{"formula": "PtTiF6", "sg": "C2/m", "xc": "r2SCAN+rVV10", "mean atomic volume [A^3/atom]": 13.3}
{"formula": "Hf2ZrO", "sg": "Cc, monoclinic", "xc": "DFT (r2SCAN)", "mean atomic volume [A^3/atom]": 17.4}
{"formula": "CsPt(HF2)F4", "sg": "C2", "xc": "DFT (r2SCAN)", "mean atomic volume [A^3/atom]": 16.6}
{"formula": "Cs2HfI2Br4", "sg": "I4/mmm, tetragonal", "xc": "r2SCAN+rVV10", "mean atomic volume [A^3/atom]": 37.8}
{"formula": "Zr3Cr8Al", "sg": "P1", "xc": "DFT (r2SCAN)", "mean atomic volume [A^3/atom]": 16.4}
{"formula": "KCaYBr6", "sg": "P-31c, trigonal", "xc": "r2SCAN+rVV10", "mean atomic volume [A^3/atom]": 35.3}
{"formula": "NiSnGe", "sg": "Pnma", "xc": "DFT (r2SCAN)", "mean atomic volume [A^3/atom]": 17.7}
{"formula": "Cu2OF2", "sg": "Fddd, orthorhombic", "xc": "DFT (r2SCAN)", "mean atomic volume [A^3/atom]": 14.6}
{"formula": "Sc5Pt4Al", "sg": "P4/mmm, tetragonal", "xc": "DFT (r2SCAN)", "mean atomic volume [A^3/atom]": 18.1}
{"formula": "Ta2Ni9Cu", "sg": "P4/mmm, tetragonal", "xc": "DFT (r2SCAN)", "mean atomic volume [A^3/atom]": 11.6}
{"formula": "SrCuF4", "sg": "Cmc21", "xc": "DFT (r2SCAN)", "mean atomic volume [A^3/atom]": 13.6, "experiment": "SrCuF4 (I4/mcm): volume = 14.16 Å³/atom (diffraction)"}
{"formula": "K2Na(O2)4", "sg": "P-1, triclinic", "xc": "DFT (r2SCAN)", "mean atomic volume [A^3/atom]": 15.5}
{"formula": "Ba2LuTcO6", "sg": "Fm-3m", "xc": "DFT (r2SCAN)", "mean atomic volume [A^3/atom]": 14.3}
{"formula": "K2CeYSe4", "sg": "P2/m, monoclinic", "xc": "r2SCAN+rVV10", "mean atomic volume [A^3/atom]": 29.9}
{"formula": "Ca6Ag5Si", "sg": "Cmmm", "xc": "DFT (r2SCAN)", "mean atomic volume [A^3/atom]": 24.6}
{"formula": "MoSe2Cl12", "sg": "Fdd2, orthorhombic", "xc": "r2SCAN+U+rVV10", "mean atomic volume [A^3/atom]": 25.6, "experiment": "volume = 26.17 Å³/atom (diffraction)"}
{"formula": "Mg2Zn15Al2", "sg": "R-3m", "xc": "DFT (r2SCAN)", "mean atomic volume [A^3/atom]": 15.5}
{"formula": "Sc3Zr3FeTe2", "sg": "P-62m, hexagonal", "xc": "DFT (r2SCAN)", "mean atomic volume [A^3/atom]": 21.8}
{"formula": "MoH5C9O3F3", "sg": "P1, triclinic", "xc": "r2SCAN+rVV10", "mean atomic volume [A^3/atom]": 11.5, "experiment": "volume = 12.06 Å³/atom (123 K, diffraction)"}
{"formula": "Cs3Gd(PO4)2", "sg": "P21, monoclinic", "xc": "DFT (r2SCAN)", "mean atomic volume [A^3/atom]": 19.5, "experiment": "volume = 19.30 Å³/atom (296 K, diffraction)"}
{"formula": "C16H10F8I2O3S", "sg": "P-1, triclinic", "xc": "r2SCAN+rVV10", "mean atomic volume [A^3/atom]": 11.8}
{"formula": "Ce3PuN6", "sg": "P-1", "xc": "DFT (r2SCAN)", "mean atomic volume [A^3/atom]": 16.0}
{"formula": "Sr3Pd4As4", "sg": "Pmmm, orthorhombic", "xc": "DFT (r2SCAN)", "mean atomic volume [A^3/atom]": 21.7}
{"formula": "KAuZrSe3", "sg": "P21/m, monoclinic", "xc": "r2SCAN+rVV10", "mean atomic volume [A^3/atom]": 25.1}